Simulation summary

crystal  symmetry  system  theory  remark  result  measured
orthorhombic tridymite (SiO2)  C2221  -  PET-MAD-S 1.6 (machine-learned potential)  -  volume 15 Å³/atom  volume 15.08 Å³/atom (diffraction)
tetragonal ZrSiO4  P-4m2  -  GW (G0W0@PBEsol)  -  computed band gap 3.6 eV  ZrSiO4 (amorphous): band gap 6.0 eV
hexagonal YTe  P63/mmc  -  DFT-LDA  -  energy of formation -1.5 eV/atom  -
Ruddlesden-Popper Ba2SnO4  -  -  RPBE  -  volume 18 Å³/atom  volume 16.17 Å³/atom (diffraction)
rock-salt CaS  -  -  MACE-MPA-0+D3(BJ) (machine-learned potential)  -  volume 22 Å³/atom  volume 23.03 Å³/atom (diffraction)
2H-WSe2  P63/mmc  biaxially strained by +2% in the (0001) plane  GFN1-xTB (tight binding)  without LO-TO splitting  top optical phonon 303 cm-1  unstrained WSe2 (P63/mmc): highest zone-centre phonon 310 cm⁻¹ (resonant Raman scattering)
monoclinic ordered Cd0.25Zn0.75Se  Cm  P = 12 GPa  RPBE  -  computed band gap 1.5 eV  Cd0.25Zn0.75Se (alloy, F-43m): band gap 2.46 eV (film, 15 K, photoluminescence)
trigonal Cu2GaScO4  P-3m1  constrained to the Cu2GaAlO4 lattice  AM05  -  computed band gap 1.5 eV  -
trigonal ScYN2  P3m1  constrained to the ScInN2 lattice  DFT (PBEsol)  -  mean electron mass 0.61 m_e  -
tetragonal HfVO4  I-4m2  spin-restricted  LAK  doubtful: it includes the strain energy of another functional's geometry  energy relative to the ferromagnetic start 323.1 meV per V atom  -
tetragonal Mn3Al  I4/mmm  biaxially strained by -2% in the (001) plane  DFT (PBEsol)  -  net moment 0.4 μB/atom  -
orthorhombic Co2Si  -  spin-restricted  RPBE  doubtful: it includes the strain energy of another functional's geometry  energy relative to the ferromagnetic start 6.73 meV per Co atom  -